Calculated properties

green phase Gd211 by r2SCAN+D3 -> calculated band gap 1.54 eV
orthorhombic Ba₃Dy₂P₄S₁₆ (space group Pbcn) by LAK -> cell volume per atom 25.9 A^3/atom; vs experiment: volume 24.72 Å³/atom (293 K, diffraction)
Ni4B3 (space group Pnma) by B3LYP -> formation enthalpy -0.16 eV atom⁻¹; vs experiment: formation enthalpy -179.1 kJ/mol (orthorhombic, 298 K)
alpha-tin by PBE0 -> ωTO(Γ) 193 1/cm, ωLO(q → 0) 193 1/cm; vs experiment: zone-centre TO phonon 6 THz (α, 90 K, inelastic neutron scattering), zone-centre LO phonon 197 cm⁻¹ (α-Sn, diamond structure, degenerate with TO)
orthorhombic Cu₂CdSiS₄ (space group Pmn2₁) by DFT (r2SCAN) -> calculated band gap 1.40 eV; vs experiment: optical gap 2.52 eV (at an unstated temperature, by diffuse reflectance spectroscopy)
rocksalt chromium nitride by DFT-PBE (remark: without LO-TO splitting) -> highest Γ-point phonon frequency 524 1/cm; vs experiment: CrN (Fm-3m): highest zone-centre phonon 403 cm⁻¹ (film, 300 K, far-infrared ellipsometry)
bixbyite scandia by HSE06+D3 -> calculated band gap 5.75 eV; vs experiment: band gap 5.7 eV
cubic magnesium oxide (MgO) (space group Fm-3m) by B3LYP -> high-frequency dielectric constant 2.92; vs experiment: electronic permittivity 3.01
C15 NbCo₂ (space group Fd-3m) by vdW-DF2 -> a-axis lattice constant 6.873 Å; vs experiment: a = 6.773 Å (C15, 298 K)
B1 potassium hydride by DFT (LDA) -> a-axis lattice constant 5.470 Å; vs experiment: a = 5.708 Å (fcc)
trigonal rubidium iron molybdate (RbFeMo₂O₈) (space group P-3m1) by LAK -> cell volume per atom 17.4 A^3/atom
orthorhombic Mn₃B₄ (space group Immm) by HSEsol -> cell volume per atom 8.2 A^3/atom; vs experiment: volume 8.24 Å³/atom (diffraction)